Simulation summary

Calculations on Cs2CaH4 in #139 with an estimate of Ce³⁺'s light (PBEsol ΔSCF and a learned potential's force constants) yield an estimated Ce³⁺ Stokes shift of 0.32 eV and an estimated PL linewidth of each Ce(III) doublet component at T = 300 K of 335 meV. Calculations on NaGdI4 in P2/m with an estimate of Ce³⁺'s light (PBEsol ΔSCF and a learned potential's force constants) yield an estimated Ce³⁺ Stokes shift of 0.22 eV and an estimated PL linewidth of each Ce(III) doublet component at T = 300 K of 181 meV.